Computed values

Q: What does r2SCAN+U give for monoclinic Fe1 Li1 O4 Ru1 (Cm)?
A: The average volume per atom is 10.5 Å³ per atom.

Q: What does PBE+U give for Ac2NiMnO6 (Fm-3m)?
A: The average volume per atom is 12.4 Å³ per atom.

Q: What does r2SCAN+rVV10 give for trigonal Cl6 Pd1 Tc1 (P-31c)?
A: The average volume per atom is 23.6 Å³ per atom.

Q: What does r2SCAN give for orthorhombic Ge1 Pt1 U1 (Imm2)?
A: The average volume per atom is 20.1 Å³ per atom.
Experimentally, it has a volume of 19.36 Å³/atom (diffraction).

Task: estimate the r2SCAN result for LuMnSn (P4/nmm).
Answer: average volume per atom 22.4 Å³ per atom

Q: What does r2SCAN+rVV10 give for NiPO4 (C2/c)?
A: The average volume per atom is 9.8 Å³ per atom.

Q: What does r2SCAN+U give for schafarzikite-type CoSb2O4?
A: The average volume per atom is 15.5 Å³ per atom.

Task: estimate the r2SCAN result for rhombohedral C1 N3 Ta4 (R3m).
Answer: average volume per atom 10.9 Å³ per atom